DFT results

At the hybrid DFT (HSE06) level, NaMgBi (Cmc21) shows a calculated E_g^dir of 0.38 eV.
According to hybrid DFT (HSE06), ZnIn2Te4 (I-42m) has a calculated E_g^dir of 1.41 eV. In experiments on ZnIn2Te4 (I-4), the smallest direct gap is 1.87 eV (reflectivity).
At the hybrid DFT (HSE06) level, MgGe2As2S2 (R-3m) shows a calculated E_g^dir of 1.83 eV.
At the hybrid DFT (HSE06) level, monoclinic Na2TiO3 (C2/m, no. 12) shows a calculated E_g^dir of 4.97 eV and a density of 3.54 g/cm3. Measurements on Na2TiO3 (phase not stated) find a density of 3.19 g/cm³.
At the r²SCAN+U level, orthorhombic lithium hexafluorovanadate(III) shows a calculated E_g^dir of 1.85 eV.
At the DFT (r2SCAN) level, Hg3Ge3Si5O17 (P1) shows a calculated E_g^dir of 2.86 eV.
At the hybrid DFT (HSE06) level, rhombohedral CaPoO3 (R3c, no. 161) shows a calculated E_g^dir of 2.81 eV, a density of 6.30 g/cm3 and an energy relative to competing phases of 48 meV atom⁻¹.
According to hybrid DFT (HSE06), RaPb2F6 (Immm) has a calculated E_g^dir of 6.26 eV, a density of 7.36 g/cm3 and an energy relative to competing phases of 12 meV atom⁻¹.
At the hybrid DFT (HSE06) level, monoclinic SrThNb2O8 (C2, no. 5) shows a calculated E_g^dir of 5.48 eV.
According to hybrid DFT (HSE06), rhombohedral LiTaWO6 (R3, no. 146) has a calculated E_g^dir of 4.46 eV and a calculated band gap including spin-orbit coupling of 4.30 eV.
At the hybrid DFT (HSE06) level, orthorhombic Li2CuBr2Cl (Cmc21, no. 36) shows a calculated E_g^dir of 3.45 eV.
According to hybrid DFT (HSE06), orthorhombic palladium disulfide has a calculated E_g^dir of 1.73 eV.
According to hybrid DFT (HSE06), BiO(IO3) (Pca21) has a calculated E_g^dir of 3.92 eV and a calculated band gap including spin-orbit coupling of 3.37 eV. Measurements on BiO(IO3) (Pca21) find an optical gap of 3.13 eV (orthorhombic, powder, indirect, Tauc plot, UV-vis diffuse reflectance).
At the hybrid DFT (HSE06) level, orthorhombic CsCu2Cl3 (Cmcm, no. 63) shows a calculated E_g^dir of 3.69 eV. Measurements on CsCu2Cl3 (Cmcm) find an optical gap of 4.33 eV (film, 90 K, optical absorption).
At the hybrid DFT (HSE06) level, thortveitite (scandium disilicate) shows a calculated E_g^dir of 6.62 eV.
According to hybrid DFT (HSE06), orthorhombic Rb2PdAs2 (Cmcm, no. 63) has a calculated E_g^dir of 1.78 eV.
At the hybrid DFT (HSE06) level, ThSe2 (P21/m) shows a calculated E_g^dir of 0.88 eV.
According to hybrid DFT (HSE06), rhombohedral lead zinc tungstate (R3m, no. 160) has a calculated E_g^dir of 4.17 eV.
According to hybrid DFT (HSE06), PbHfO3 (P4/mbm) has a calculated E_g^dir of 3.31 eV, a density of 10.34 g/cm3 and an energy relative to competing phases of 56 meV atom⁻¹. As measured, PbHfO3 (perovskite, Pbam) has a band gap of 3.4 eV (optical measurement).
At the hybrid DFT (HSE06) level, triclinic Cd2B5O9At·H2O (P1, no. 1) shows a calculated E_g^dir of 3.53 eV.
At the DFT (r2SCAN) level, rhombohedral K2SrBe2F8 (R-3m, no. 166) shows a calculated E_g^dir of 8.44 eV.
At the vdW-DF3-opt2 level, orthorhombic InSnSeCl (Pmn21, no. 31) shows a calculated E_g^dir of 0.92 eV.
According to hybrid DFT (HSE06), monoclinic Tl2ZrS3 (P21/m, no. 11) has a calculated E_g^dir of 1.57 eV.
At the HSE06+D3 level, trigonal SiAsH (P3m1, no. 156) shows a calculated E_g^dir of 3.62 eV, a density of 3.18 g/cm3 and an energy relative to competing phases of 77 meV atom⁻¹.